Simulation summary

Formula & Symmetry & System & Method & Remark & Result & experiment \\
\hline
L12 FePt$_{3}$ & Pm$\bar{3}$m & - & DFT-PBEsol & not the ground state & DOS near E$_{F}$ (about ±0.2 eV) 1.133 states/eV per atom; mean magnitude of the group velocity on the Fermi surface 2.985 10⁵ m/s; spin polarization near E$_{F}$ -35.67 %; largest local magnetic moment (spin contribution) 3.271 μ_B & ordered moment = 3.3 μB (for Fe) \\
orthorhombic NbWV$_{2}$Si$_{4}$ (niobium tungsten vanadium silicide) & Pmm2 & same cell size and shape as NbZrV$_{2}$Si$_{4}$ & DFT-PBEsol & - & average nearest-neighbor distance 2.538 Å; average distance from the W site to its 12 nearest neighbors 2.804 Å & - \\
W5Mo2C7 & Cm & +2.4% uniaxial strain along [001] & PET-OMAD-S (machine-learned potential) & - & elastic strain energy 10.39 meV/atom; uniaxial stress σ (positive in tension) 13.44 GPa & - \\
rocksalt PbTe & Fm$\bar{3}$m & at 1.5 GPa & RPBE & - & calculated min. direct gap 0.840 eV & PbTe (rocksalt, Fm-3m) at ambient pressure: smallest direct gap = 0.32 eV (300 K, direct) \\
willemite-II Si3N4 & I-43d & -1.2% uniaxial strain along [111] & HSE06@PBE & - & calculated min. direct gap 5.593 eV & unstrained Si3N4 (cubic spinel, Fd-3m): band gap = 4.8 eV (powder, soft X-ray absorption and emission spectroscopy) \\
hexagonal VC (vanadium carbide) & P6$_{3}$/mmc & - & DFT-PBE & - & lowest zone-center optical phonon frequency (negative if imaginary) 322.9 cm⁻¹ & - \\
orthorhombic intermetallic AgCu$_{2}$Al & Imm2 & uniaxial strain ∥ [001]: -2.4% & EAM (force field) & - & elastic strain energy 1.023 meV/atom; uniaxial stress σ (positive in tension) -0.876 GPa & - \\
YCl$_{3}$ (yttrium chloride) & - & free-standing 2D crystal, biaxial strain ε$_{∥}$ = -1.5% & DFT-PBE & - & CBM depth below vacuum 3.33 eV & - \\
WMoTe4 & P-6m2 & +4.5% biaxial strain in the (0001) plane & GW (G₀W₀@LDA) & - & calculated bandgap energy 0.57 eV & - \\
rhombohedral ordered Mg$_{0.75}$Zn$_{0.25}$O & R$\bar{3}$m & - & LAK & - & calculated min. direct gap 4.370 eV & - \\
B2 AlIr & Pm$\bar{3}$m & - & DFT (LDA) & without LO-TO splitting & top zone-centre optical mode 295 cm⁻¹ & - \\
orthorhombic Ba$_{3}$HfSn$_{2}$O$_{9}$ (barium hafnium tin oxide) & Cmmm & - & DFT-PBEsol & doubtful & hole effective mass (harmonic mean over directions) 1.039 mₑ & - \\
monoclinic Ba$_{4}$Pb$_{3}$CrO$_{12}$ (barium lead chromium oxide) & P2/m & - & PBE+U & - & ΔH$_{f}$ -2.20 eV/atom & - \\
fluorite-type Al$_{2}$Cu & Fm$\bar{3}$m & ε$_{biax}$ = -2% in the (001) plane & DFT-PBEsol & doubtful & average in-plane stress (tensile positive) -3.937 GPa & - \\
tetragonal TlNa$_{2}$AgO$_{2}$ (thallium sodium silver oxide) & I4mm & - & DFT-PBEsol & - & lowest zone-center optical phonon frequency (negative if imaginary) 39.98 cm⁻¹ & - \\
hexagonal intermetallic Ta$_{2}$Fe$_{3}$Ga & P6$_{3}$/mmc & - & PW91 & - & net magnetic moment μ 0.79 Bohr magnetons per atom & - \\
triclinic O$_{10}$PdPtTe$_{4}$ & P$\bar{1}$ & - & rVV10 & - & calculated bandgap energy 0.50 eV & - \\
trigonal ordered Zn$_{0.5}$Cd$_{0.5}$Se & P3m1 & ε$_{biax}$ = +1.2% in the (0001) plane & Stillinger-Weber (force field) & - & V/N 25.5 Å³/atom & - \\
tetragonal ordered InP$_{0.8}$As$_{0.2}$ & I$\bar{4}$m2 & +1.5% (001) biaxial strain, out-of-plane dimension fixed & DFT-PBE & - & average nearest-neighbor distance 2.620 Å; shortest In nearest-neighbour distance 2.613 Å; longest In–X distance (X = first-shell neighbor) 2.676 Å & - \\
orthorhombic Zr$_{2}$VRu$_{3}$Si$_{3}$ (zirconium vanadium ruthenium silicide) & Amm2 & +2.4% (001) biaxial strain, out-of-plane dimension fixed & DFT-PBE & - & average nearest-neighbor distance 2.563 Å; shortest Ru nearest-neighbour distance 2.447 Å; longest Ru–X distance (X = first-shell neighbor) 3.092 Å & - \\
tetragonal Pb$_{3}$SnS$_{4}$ (lead tin sulfide) & P4/mmm & ε$_{biax}$ = +0.8% in the (110) plane & DFT-PBEsol & - & elastic strain energy 1.580 meV/atom; average in-plane stress (tensile positive) 1.226 GPa & - \\
6H-CSi & P6$_{3}$mc & initial symmetry P63mc & DFT-PBE & - & V/N 10.5 Å³/atom & volume = 10.36 Å³/atom (6-layer polytype, diffraction) \\
trigonal C$_{2}$NbSi & P3m1 & - & DFT-PBEsol & - & V/N 12.1 Å³/atom & - \\
Sr2TiRuO6 & I4/m & - & TPSS & - & spin polarization near E$_{F}$ -99.84 %; largest local magnetic moment (spin contribution) 1.080 μ_B & - \\